Calculated properties

trigonal CuScSe2 in No. 156 by HSEsol => calculated band gap 1.51 eV
triclinic C14H16N2S6 in No. 2, at a pressure of 4 GPa by HSE06+D3(BJ) => calculated band gap 1.53 eV
cubic GeO4Sc2 in No. 227 by PBE0 => calculated band gap 3.98 eV
GaS in R-3m, at 2 GPa by r2SCANh => calculated band gap 2.29 eV [observed: GaS (3-layer polytype, R-3m): band gap 2.55 eV (film, room-temperature photoluminescence)]
orthorhombic Cd2Mg3S3Se2 in No. 44, under biaxial strain of -1.6% in the (010) plane by r²SCAN => calculated band gap 2.31 eV
tetragonal SSeSi in No. 115 by HSE06+D3(BJ) => calculated band gap 1.33 eV
Cr5B3 in I4/mcm, at 3 GPa by AM05 => calculated band gap 0.00 eV [observed: Cr5B3 (I4/mcm) at ambient pressure: band gap 0 eV (metallic, no gap)]
cubic Kr in No. 229 by HSE06+D3 => calculated band gap 8.64 eV [observed: Kr (Fm-3m): band gap 11.59 eV]
monoclinic CoI3 in No. 12, +1.6% strain along the [010] axis, no transverse cell relaxation by r2SCAN+rVV10 => calculated band gap 0.85 eV
triclinic C4H12F4O2S2Sn2 in No. 2, at a pressure of 4.5 GPa by r2SCAN+D3(BJ) => calculated band gap 4.21 eV
tetragonal As4Be2GeSn in No. 82 by HSE06 => calculated band gap 1.33 eV
tetragonal VZr8 in No. 139, under biaxial strain of +1.5% in the (001) plane by r²SCAN => calculated band gap 0.00 eV
CSe2 in Pnma by rVV10 => calculated band gap 1.69 eV
orthorhombic F3OV in No. 39 by PBEsol+DMFT => calculated band gap 3.21 eV
anorpiment (As2S3) by r²SCAN => calculated band gap 2.07 eV [observed: As2S3 (phase not stated): band gap 2.44 eV]
Hf2TaNbCr8 in P-4m2 by LDA => calculated band gap 0.00 eV
rhombohedral Pb5Se7SnZn in No. 160, at a pressure of 6 GPa by HSE06 => calculated band gap 0.00 eV
LiAgHgSnS3Te in Cc by r²SCAN => calculated band gap 0.00 eV
Mo4NbN4 in I4/m by LDA => calculated band gap 0.00 eV
monoclinic FeIO in No. 13 by HSE06 => calculated band gap 1.37 eV
monoclinic C4H6S2 in No. 14 by r2SCAN+D3(BJ) => calculated band gap 1.79 eV
monoclinic CsI2O6Rb in No. 6 by HSE06 => calculated band gap 4.33 eV
monoclinic C4H2N4S4 in No. 15, at a pressure of 1.5 GPa by DD-RSH-CAM => calculated band gap 5.70 eV
TiPt2S2Se4 in P3m1, at 0.5 GPa by GFN1-xTB (tight binding) (remark: doubtful: it relaxed to a cell whose proportions differ from the given one's by over 8%) => calculated band gap 0.00 eV
tetragonal GePt4Si2SnSr2 in No. 115, at a pressure of 16 GPa by GGA-PBEsol => calculated band gap 0.00 eV
trigonal As2GaIn in No. 156 by r²SCAN (remark: doubtful: the gap is so narrow that the bands may be crossed or inverted) => calculated band gap 0.04 eV [observed: Ga0.5In0.5As (alloy): band gap 0.8 eV (polycrystal, 100 K, direct, n = 5e16 to 2.5e18 cm-3, photoconductivity)]
cubic Br6In2W in No. 225 by HSE06 => calculated band gap 0.00 eV
Mg4SSe2Te in C2 by DD-r2SCANH => calculated band gap 4.00 eV
Sr2Cu2Al in R-3m, +1.2% biaxial strain in the (0001) plane by LDA => calculated band gap 0.00 eV
triclinic C8H10N2O6 in No. 1, at a pressure of 4.5 GPa by rVV10 => calculated band gap 1.90 eV
orthorhombic Ge2Pd5Sr in No. 71, at a pressure of 12 GPa by optB86b-vdW => calculated band gap 0.00 eV
tetragonal BaCaO6Ti2 in No. 123 by GW (G0W0@HSE06) => calculated band gap 3.58 eV